First-principles data

Ho2GeCl2 (space group P-3m1, trigonal) was studied in r²SCAN+rVV10 (remark: 4f moments left out), where its net moment equals 0.00 μB/atom.

Within r2SCAN, C15 ZrCo2 is found to have an energy of formation of -0.21 eV/atom. Measurements on ZrCo2 (Fd-3m) find a formation enthalpy of -107 kJ/mol (298 K, direct synthesis calorimetry).

Within HSEsol, ordered ZnTe0.25Se0.75 (space group R3m, rhombohedral) is found to have an energy of formation of -0.77 eV/atom.

A (011)-oriented surface of Hf3Ni7 (space group P-1, triclinic) (no spin) was studied in r2SCAN, where its surface energy equals 2.33 J/m2.

Within HSE06, Bi24V2O41 (space group P222) is found to have a density of 8.72 g/cm³ and an energy above competing phases of -4 meV/atom.

LiMo2O4 (space group Imma, orthorhombic) was studied in r²SCAN+U+rVV10, where its energy of formation equals -2.02 eV/atom.

Ba2MnTeO6 (space group Fm-3m) was studied in HSE06, where its energy of formation equals -2.17 eV/atom.

A (101)-oriented surface of Sc2Ni3Si4 (space group Cmce, orthorhombic) (no spin) was studied in r2SCAN, where its work function equals 4.27 eV.